Simulation summary

Crystal  Space group  Case  Functional  Remark  Result
Ca3Au3In  Cmcm  (001) surface  r²SCAN  -  E_surf 0.74 J/m2
BaCN2  I4/mcm  -  an estimate of Ce³⁺'s light (r²SCAN+U ΔSCF and a learned potential's force constants)  -  estimated ΔE_Stokes(Ce³⁺) 0.33 eV; estimated PL linewidth of each Ce(III) doublet component at room temperature 226 meV
SiAs4Se8  P1  -  r²SCAN+rVV10  -  shear modulus 14 GPa; modulus of elasticity in tension 34 GPa
Al35SiAs18P18  Pm, monoclinic  -  r²SCANh  -  computed VBM–CBM gap 0.00 eV
B20 cobalt monosilicide  P2_13, cubic  -  r²SCAN  -  atomic volume 10.5 Å^3/atom
Ba2GeP2  P21/c  -  r²SCAN+rVV10  -  K_0 42 GPa
SnZnCu2SeS3  P1, triclinic  -  HSE06  -  N_v*K* for holes (HSE06) 1.5; minimum effective mass of holes over all directions at the HSE06 level 0.50 m_0; HSE06 hole effective mass along the heaviest direction 0.98 m_0; smallest HSE06 direct gap between the top two valence bands near the band edge 0.02 eV; assured N_v*K* for holes (HSE06) 1.5; assured m*_DOS,h (HSE06) 0.95 m_0
Ti2WGa  P4/mmm  -  r²SCAN+rVV10  -  K_0 164 GPa
ditantalum boride  I4/m, tetragonal  (101) surface  r²SCAN  -  workfunction 3.55 eV
TaNbC  P3m1  -  r²SCAN  -  atomic volume 14.0 Å^3/atom
NiPrB4  I4/mmm, tetragonal  -  r²SCAN  4f moments left out  magnetic moment 0.00 μB/atom
(NH3OH)2C4O4N10·H2O  P2_1, monoclinic  -  r²SCAN+rVV10  -  K_0 27 GPa
In6Ba4O13  Iba2, orthorhombic  -  r²SCAN  -  E_f -2.20 eV per atom
cesium arsenic bromide  P-3m1, trigonal  -  r²SCANh  -  computed VBM–CBM gap 2.71 eV
V3MgO8  P2_1/c, monoclinic  -  r²SCAN+U  -  atomic volume 12.4 Å^3/atom
Sn2GaNi3  P6/mmm, hexagonal  -  r²SCAN  -  magnetic moment 0.00 μB/atom
SbAs2Se6  C2/c  (110) surface  r²SCAN  perhaps lowered by a distortion  E_surf 0.09 J/m2
Zn4SrO5  P3m1, trigonal  -  r²SCAN  -  atomic volume 13.3 Å^3/atom
Ga16Ag16Te7SeS24  C2, monoclinic  -  r²SCANh  -  magnetic moment 0.00 μB/atom
zinc tungstate  P2/c, monoclinic  -  PBEsol  -  computed VBM–CBM gap 2.85 eV
LiTbCu2P2  P-3m1  -  r²SCAN  -  shear modulus 63 GPa; modulus of elasticity in tension 154 GPa
Bi2SbTe3  P-3m1, trigonal  -  r²SCAN+rVV10  -  magnetic moment 0.00 μB/atom
V7Zn16Bi8SbO48  P1, triclinic  -  r²SCAN  -  shear modulus 33 GPa; modulus of elasticity in tension 87 GPa
BaAs2O6  C2/c, monoclinic  -  HSE06  -  computed VBM–CBM gap 5.02 eV